Computed values

According to HISS, ZnIrF6 [P-31c] has a largest local spin magnetic moment μ_spin of 0.655 μ_B.
According to hybrid DFT (HSE06), CrGaB2O6 [R-3] (+2.25% uniaxial strain along [0001], other dimensions held) has a largest local spin magnetic moment μ_spin of 2.889 μ_B.
According to DFT (r2SCAN), the manganese zirconium oxide MnZrO3 [R3c] has a largest local spin magnetic moment μ_spin of 4.465 μ_B.
At the DFT (LDA) level, MnIr3Al2 intermetallic [P-3m1] (↑↑↓↓ spin order) shows a largest local spin magnetic moment μ_spin of 3.359 μ_B.
At the DFT (PBEsol) level, InMnVF6 [P312] (-3.6% uniaxial strain along [11-20], other dimensions held) shows a largest local spin magnetic moment μ_spin of 4.098 μ_B, an energy difference ΔE with respect to the unstrained lattice of 4.647 meV atom⁻¹ and a uniaxial stress σ (positive in tension) of -2.530 GPa.
At the DFT (LDA) level, the chromium nickel fluoride CrNiF6 [R-3] (ε_biax = -1% in the (0001) plane) (remark: doubtful: the run may have ended in a false, metastable or unconverged electronic or spin state) shows a largest local spin magnetic moment μ_spin of 0.000 μ_B.
According to DFT (PBEsol), the manganese zinc fluoride MnZnF4 [P21212] has a largest local spin magnetic moment μ_spin of 4.331 μ_B and a relative energy vs. Pnc2 ordering of 1.586 meV atom⁻¹.
At the DFT (r2SCAN) level, MoSbF6 [P3] (remark: not the ground state) shows a largest local spin magnetic moment μ_spin of 2.602 μ_B.
At the HISS level, Br12OsS2 [C2/m] (external pressure of 0.5 GPa) shows a largest local spin magnetic moment μ_spin of 1.488 μ_B.
At the PBEsol+SOC level, Rb2VBr5 [I4mm] shows a largest local spin magnetic moment μ_spin of 1.886 μ_B and a highest atom-resolved orbital moment m_L in absolute value of 0.180 μ_B.
At the DFT (r2SCAN) level, the cesium rhenium fluoride CsReF6 [R-3m] shows a largest local spin magnetic moment μ_spin of 1.681 μ_B.
At the r2SCAN+rVV10 level, C14H16Cu2N8S4 [P-1] (external pressure of 0.5 GPa) shows a largest local spin magnetic moment μ_spin of 0.511 μ_B.
According to hybrid DFT (HSE06), the barium nickel oxide Ba6Ni5O15 [R32] (external pressure of 6 GPa) has a largest local spin magnetic moment μ_spin of 1.690 μ_B.
At the DFT (PBEsol) level, CuF2O3W [P21/m] (external pressure of 8 GPa) shows a largest local spin magnetic moment μ_spin of 0.681 μ_B.
According to TASK, the cobalt niobium oxide CoNb2O6 [C2/m] has a largest local spin magnetic moment μ_spin of 2.747 μ_B.
According to GAM, thortveitite-type Mn2O7V2 (ε_biax = -0.8% in the (001) plane) has a largest local spin magnetic moment μ_spin of 4.508 μ_B. In the lab, unstrained Mn2O7V2 (alpha, triclinic, P-1) shows an ordered moment of 5.19 μB (single crystal, for Mn, 4 K, single-crystal neutron diffraction refinement).
According to DFT (LDA), the palladium nickel fluoride PdNiF6 [R-3] (parallel spin alignment) has a largest local spin magnetic moment μ_spin of 1.494 μ_B.
At the hybrid DFT (HSE06) level, ordered FeS0.25Te0.75 [P4mm] (ε_biax = +3% in the (001) plane) shows a largest local spin magnetic moment μ_spin of 3.022 μ_B.
At the PBE+U level, Li6TiFe5O12 [C2] shows a largest local spin magnetic moment μ_spin of 4.270 μ_B.
At the DFT (PBEsol) level, monoclinic FeNbO4 [P2/c] (-2% biaxial strain in the (001) plane) shows a largest local spin magnetic moment μ_spin of 3.957 μ_B, an energy difference ΔE with respect to the unstrained lattice of 8.958 meV atom⁻¹ and an average in-plane stress (tensile positive) of -6.515 GPa.
At the r2SCAN+SOC level, Mg5Pd4Fe intermetallic [P4/mmm] shows a largest local spin magnetic moment μ_spin of 2.984 μ_B and a highest atom-resolved orbital moment m_L in absolute value of 0.071 μ_B.
At the rVV10 level, C30H15IN9 [P1] (external pressure of 1 GPa) shows a largest local spin magnetic moment μ_spin of 0.012 μ_B.
At the hybrid DFT (HSE06) level, pyrochlore Lu2V2O7 [Fd-3m] shows a largest local spin magnetic moment μ_spin of 1.002 μ_B. Measurements on it find an ordered moment of 0.97 μB (powder, for V, 5 K, SQUID saturation moment per V).
At the WC level, the cadmium molybdenum fluoride CdMoF6 [R-3] ((0001) plane strained biaxially by +1.6%, remaining dimensions unchanged) shows a largest local spin magnetic moment μ_spin of 1.544 μ_B, an energy difference ΔE with respect to the unstrained lattice of 1.034 meV atom⁻¹ and an average in-plane stress (tensile positive) of 0.660 GPa.
At the DFT (r2SCAN) level, the rubidium iron gallium fluoride RbFeGaF6 [P312] (+2.4% shear deformation between [0001] and [1-100]) shows a largest local spin magnetic moment μ_spin of 3.591 μ_B and a shearing stress (τ) of 0.311 GPa.
At the hybrid DFT (HSE06) level, the magnesium manganese selenide Mg2MnSe3 [Imm2] (external pressure of 1 GPa) shows a largest local spin magnetic moment μ_spin of 4.465 μ_B.
At the DFT (r2SCAN) level, Pd9NiAg2 intermetallic [P4/mmm] (ε_biax = -1% in the (001) plane) (remark: doubtful: the k-mesh, or the interpolation on it, may be too coarse) shows a largest local spin magnetic moment μ_spin of 1.063 μ_B.
According to hybrid DFT (HSE06), ordered Mg1.5Zn0.5VO4 [R-3m] (+1.2% strain applied along the [0001] axis) has a largest local spin magnetic moment μ_spin of 1.095 μ_B.
According to PBEsol+SOC, the cobalt palladium silicide CoPd7Si2 [I4/mmm] has a largest local spin magnetic moment μ_spin of 2.111 μ_B and a highest atom-resolved orbital moment m_L in absolute value of 0.152 μ_B.
According to hybrid DFT (HSE06), the rubidium cobalt bismuth chloride RbCoBiCl6 [P312] (FM) has a largest local spin magnetic moment μ_spin of 2.675 μ_B.
At the hybrid DFT (HSE06) level, the magnesium molybdenum indium oxide Mg2MoInO6 [R3] shows a largest local spin magnetic moment μ_spin of 0.872 μ_B.
At the rVV10 level, F2NpO2 [R-3m] shows a largest local spin magnetic moment μ_spin of 0.785 μ_B.